First-principles data

Formula	Symmetry	System	Method	Remark	Magnetic moment per atom [μB per atom]	expt.
CrOsCo4Al2	R-3m	-	HSE12	-	1.17	-
CoMnGe	P6<sub>3</sub>/mmc, hexagonal	-	LDA	-	0.85	net moment 0.927 μB/atom
SiMnSe<sub>4</sub>	C2/m, monoclinic	-	GGA-PBEsol	-	0.48	-
Mn3Ge	Pm-3m	-1.5% uniaxial strain along [001]	TM	-	1.32	unstrained Mn3Ge (D0_22, I4/mmm): saturation moment per atom 0.23 μB (298 K, composition Mn3.4Ge)
TaMo<sub>2</sub>VO<sub>8</sub>	P3m1, trigonal	-	rev-vdW-DF2	-	0.09	-
In<sub>3</sub>Ag<sub>12</sub>Fe	P4/mmm, tetragonal	-	r²SCAN	-	0.20	-
CoPd3	R-3m	-	r²SCAN	-	0.75	CoPd3 (phase not stated): saturation moment per atom 0.84 μB
MnRbAs	P4/nmm, tetragonal	-	LDA	-	0.00	-
CeAuOS	Cmme	-	PBEsol+SOC	doubtful: the run may have ended in a false, metastable or unconverged electronic or spin state	0.21	-
PdCo	Pmma, orthorhombic	-3% equibiaxial strain in (001)	MS2	-	1.14	unstrained PdCo (phase not stated): saturation moment per atom 1.16 μB
CuCoLu<sub>2</sub>O<sub>6</sub>	R-3, rhombohedral	-	HSE	-	0.20	-
MoHfSr<sub>2</sub>O<sub>6</sub>	Fm-3m, cubic	lattice parameters set to Ba<sub>2</sub>HfMoO<sub>6</sub> values	LDA	-	0.00	-
Co5AlCu	I4mm	+1.6% biaxial strain in the (001) plane, other dimensions held	EV93	-	1.04	-
MnAl	P4/mmm, tetragonal	-	r²SCAN	not the ground state	0.00	-
CrLaCl<sub>2</sub>F<sub>4</sub>	I4/mmm, tetragonal	(110)-layered antiferromagnetic order	PBEsol+U	-	0.00	-
NiGaLa<sub>2</sub>O<sub>6</sub>	R-3, rhombohedral	-	HSE	-	0.10	-